Compound & Symmetry & Functional & Mean atomic volume [A^3/atom] & experiment \\
\hline
ScSi2 & Cmcm & DFT-LDA & 16 & ScSi2 (P6/mmm): volume = 14.97 Å³/atom (diffraction) \\